Calculated properties

Within PBE+D3(BJ), a free-standing 2D crystal of tungsten disulfide (two monolayers stacked with a 180° twist, sulfur above sulfur) is found to have a lattice constant a of 3.156 Å, a mean distance to the nearest neighbour of 2.409 Å, a height between the outermost atoms of 9.805 Å and a spacing of the two layers' centres of 6.652 Å.
Within DFT-PBE, monoclinic Zr$_2$TaNbC$_2$N$_2$ (space group Pm) ((1,1) superlattice) (remark: doubtful: it includes the strain energy of another functional's geometry) is found to have a formation energy of -1.12 eV/atom.
Al3PAs2 (space group I-4m2) was studied in DFT-PBE, where its hole mass (harmonic mean over directions) equals 0.267 m_e.
Within DFT-PBE, tetragonal CoNiSi$_4$ (space group P4/mmm) ((1,1) superlattice) is found to have a density of 4.894 g/cm³, a mean distance to the nearest neighbour of 2.323 Å, a lattice constant a of 3.813 Å, a lattice constant c of 5.368 Å, a mean distance from Ni to its 8 nearest neighbours of 2.344 Å and a mean distance from Co to its 8 nearest neighbours of 2.318 Å.
Within DFT-r2SCAN, TaNbW4 (space group Cmmm) (1 + 1 superlattice) is found to have a volume of 16.5 Å³/atom.
Within rev-vdW-DF2, a 2D slab of BiGeSbTe4 (two layers, parallel, Te over Te) is found to have a lattice constant a of 4.274 Å, a mean distance to the nearest neighbour of 3.002 Å, a height between the outermost atoms of 26.32 Å and a spacing of the two layers' centres of 15.10 Å.
orthorhombic Si$_2$SnGe (space group Pmm2) ((2,2) superlattice) was studied in DFT (LDA), where its density of states within about 0.4 eV of the Fermi level equals 0.075 states/eV per atom.
Within DFT-HSE06, a free-standing 2D crystal of carbon (untwisted bilayer, C facing a hollow of the other layer) (remark: doubtful) is found to have a work function of 4.34 eV.
Within rev-vdW-DF2, a sheet of TaSSe (two layers, parallel, Se over Ta) (remark: doubtful) is found to have a work function of 5.85 eV.
monoclinic Sn$_2$Ge$_2$SSe$_3$ (space group Pm) ((2,2) superlattice) was studied in DFT (LDA), where its calculated band gap equals 0.44 eV.
Within PBE+D3(BJ), trigonal NaCuIn$_2$I$_8$ (space group P3m1) ((2,2) superlattice) is found to have a formation energy of -0.67 eV/atom.
Within Tersoff (force field), lonsdaleite silicon is found to have a volume of 20.0 Å³/atom. As measured, Si (Fd-3m) has a volume of 20.02 Å³/atom (diffraction).
Within PBE+D3(BJ), a free-standing 2D crystal of cadmium fluoride (bilayer, 0° twist, F atop F) is found to have a binding energy of the two layers of 0.105 J/m².
Within DFT-PBE, orthorhombic K$_2$AgP (space group Cmcm) is found to have a calculated band gap of 1.21 eV.
Al2 As3 Ga1 In1 Sb1 (space group P1, No. 1) (1 + 1 superlattice) was studied in PET-MAD-S 1.6 (machine-learned potential), where its bulk modulus equals 60 GPa.
Within DFT-PBE, trigonal ScBN$_2$ (space group P3m1) (remark: doubtful) is found to have a mean electron effective mass of 0.97 m_e.
A sheet of TiSe2 (two layers, parallel, Se over a deeper Se) was studied in PBE+D3(BJ), where its density of states within about 0.2 eV of the Fermi level equals 0.283 states/eV per atom and its binding energy of the two layers equals 0.537 J/m².
Within DFT-PBEsol, hexagonal CoPd (space group P-6m2) is found to have a calculated band gap of 0.00 eV. In the lab, Pd0.5Co0.5 (alloy) shows a band gap of 0 eV (metallic, no gap).
rhombohedral Mg$_2$SSe (space group R3m) was studied in PBEsol+D3 (remark: doubtful), where its hole mass (harmonic mean over directions) equals 0.569 m_e.
A free-standing 2D crystal of lead selenide (untwisted bilayer, Pb facing a hollow of the other layer) was studied in DFT-r2SCAN (remark: doubtful), where its electron affinity equals 5.93 eV.
Within DFT-PBE, monoclinic CdAlGaS$_4$ (space group P2) ((2,2) superlattice) (remark: doubtful) is found to have a hole mass (harmonic mean over directions) of 1.411 m_e.
orthorhombic Mn$_2$NiCuBiSb (space group Pmm2) ((1,1) superlattice) was studied in SevenNet-0 (machine-learned potential), where its formation energy equals 0.05 eV/atom.
Within r²SCAN+D3(BJ), sodium chloride is found to have a volume of 21.4 Å³/atom. Experiment gives it a volume of 22.43 Å³/atom (diffraction).
Within PET-MAD-S 1.6 (machine-learned potential), orthorhombic HfTiGe$_2$ (space group Amm2) is found to have a volume of 17.1 Å³/atom.